First-principles data

PBEsol predicts that RuIr2NbO8 (Imm2) (+1.5% shear strain between [100] and [010]) has an average distance from each atom to its closest neighbor of 1.971 Å, a shortest O–X distance (X in the first shell) of 1.939 Å and a longest center-to-vertex distance in the O coordination polyhedron of 2.059 Å.
Experiment gives NiAl (CsCl structure, Pm-3m) at ambient pressure a band gap of 0 eV (metallic, no gap). SCAN predicts that B2 NiAl (Pm-3m) (at 4 GPa) has a calculated energy band gap of 0.0 eV.
Experiment gives CsH (Fm-3m) a band gap of 4.4 eV (at zero pressure). r²SCAN gives rock-salt CsH a calculated Eg (direct) of 2.671 eV.
Experiment gives LiNbO3 (R3c) a smallest direct gap of 3.8 eV (single crystal, optical absorption). PBE predicts that rhombohedral LiNbO3 (R3c) has a calculated Eg (direct) of 3.539 eV.
rigid-ion Morse (force field) predicts that Ti2GeO6 (C2) (remark: doubtful; without LO-TO splitting) has a top zone-centre optical mode of 1006 cm⁻¹.
When CoAl (Pm-3m) is measured, the density is 6.07 g/cm³ (pycnometric). PBE gives CoAl (R-3m) (spins alternating (0001) planes) a D_calc of 5.768 g/cm^3 and an average distance from each atom to its closest neighbor of 2.495 Å.
PBEsol predicts that MgZn5O6 (R3) (+2% biaxial strain in the (0001) plane) has a strain along the (0001) plane normal of -2.213 %.
MACE-MPA-0+D3(BJ) (machine-learned potential) predicts that PbAl2ZrO6 (P4/mmm) has a mean atomic volume of 10 Å³/atom.
MS2 predicts that RuMn3O8 (Pm) (+1.6% uniaxial strain along [100]) (remark: not the ground state) has a calculated energy band gap of 0.0 eV.
r²SCAN gives cubic Na3SbS4 a calculated Eg (direct) of 2.423 eV.
When CO2 (cubic, Pa-3) is measured, the density is 1.56 g/cm³ (194 K). PBEsol predicts that CO2 (P43212) has a D_calc of 3.218 g/cm^3, an average distance from each atom to its closest neighbor of 1.374 Å, a unit-cell parameter a of 4.029 Å, a unit-cell edge length c of 5.596 Å and an average distance from the C site to its 4 nearest neighbors of 1.396 Å.
Measurements on CaCO3 (R-3c) find a volume of 12.20 Å³/atom (diffraction). MACE-MPA-0 (machine-learned potential) predicts that CaCO3 (P321) has a mean atomic volume of 13 Å³/atom.
SevenNet-0 (machine-learned potential) predicts that La2NiZnSb4 (P-4m2) (-0.8% biaxial strain in the (110) plane) has an E(ε) − E(0) of 0.940 meV per atom and an average of the two in-plane principal stresses (tension taken as positive) of -0.758 GPa.
PBE predicts that W7Mo (C2/m) (-0.8% uniaxial strain along [010]) has a mean atomic volume of 16 Å³/atom.
PET-MAD-S 1.6 (machine-learned potential) predicts that SnZnGe2N4 (Cm) (remark: without LO-TO splitting) has a top zone-centre optical mode of 839 cm⁻¹.
Experimentally, unstrained VPt3 (I4/mmm) has a saturation moment per atom of 0.025 μB (4.2 K, high-field magnetization to 150 kOe). optB88-vdW gives D022 VPt3 (I4/mmm) (-1% uniaxial strain along [110]) a net magnetization of 0.1 Bohr magnetons per atom.
PBE predicts that In3Ga3AlP7 (R3m) has an average electron effective mass of 0.08 mₑ.
rSCAN predicts that a 2D slab of WMoSeS2Te (+1.6% uniaxial strain along a shortest lattice vector, other dimensions held) has a calculated Eg (direct) of 1.682 eV.
rVV10 gives SnMoSSe3 (P3m1) an E_form of -0.3 eV per atom.
PET-MAD-S 1.6 (machine-learned potential) predicts that B-Ta2O5 (+2.25% biaxial strain in the (010) plane, other dimensions held) has an E(ε) − E(0) of 12.00 meV per atom and an average of the two in-plane principal stresses (tension taken as positive) of 6.952 GPa.
rSCAN gives a 2D slab of PbO (+3% uniaxial strain in its plane, at right angles to a shortest lattice vector) a valence band maximum below the vacuum level of 4.8 eV.
LDA predicts that Ta2Al3C4 (P63/mmc) has a calculated energy band gap of 0.0 eV.
MACE-MPA-0 (machine-learned potential) gives Zn2Ta2O7 (Fd-3m) a bulk modulus of 139 GPa.
PBE predicts that MgZn4S5 (R3m) (+1.5% biaxial strain in the (0001) plane) has a strain along the (0001) plane normal of -0.902 %.
rigid-ion Morse (force field) predicts that tetragonal ZrO2 (-3.6% biaxial strain in the (110) plane) (remark: doubtful) has an E(ε) − E(0) of 72.23 meV per atom and an average of the two in-plane principal stresses (tension taken as positive) of -31.00 GPa.
PBE predicts that SiC3O8 (P3m1) has a D_calc of 1.704 g/cm^3, an average distance from each atom to its closest neighbor of 1.311 Å, a unit-cell parameter a of 4.626 Å, a unit-cell edge length c of 10.10 Å and an average distance from the C site to its 4 nearest neighbors of 1.599 Å.
MACE-MPA-0 (machine-learned potential) gives TiSi2TaC4 (P3m1) (+3% uniaxial strain along [0001], other dimensions held) an E(ε) − E(0) of 11.28 meV per atom and an applied uniaxial stress (σ > 0 for tension) of 9.650 GPa.
PET-OMat-S (machine-learned potential) gives RuPdGe2 (P21) a mean atomic volume of 15 Å³/atom.
PBE+U predicts that Bi4CrCo3O12 (R3) has a unit-cell parameter a of 5.586 Å and a unit-cell edge length c of 28.32 Å.
LAK predicts that TaN (P63/mmc) has a DOS within ~0.2 eV of EF of 0.119 states/eV per atom.
Measurements on AlN (P63mc) find a band gap of 6.3 eV (wurtzite, 298 K). GW (G0W0@PBE) gives wurtzite AlN (P63mc) a calculated energy band gap of 5.8 eV.
PBE predicts that MgZnO2 (P3m1) has a unit-cell parameter a of 3.300 Å, a unit-cell edge length c of 5.208 Å, a D_calc of 4.114 g/cm^3, an average distance from each atom to its closest neighbor of 1.996 Å, a shortest O–X distance (X in the first shell) of 1.985 Å and a longest center-to-vertex distance in the O coordination polyhedron of 2.010 Å.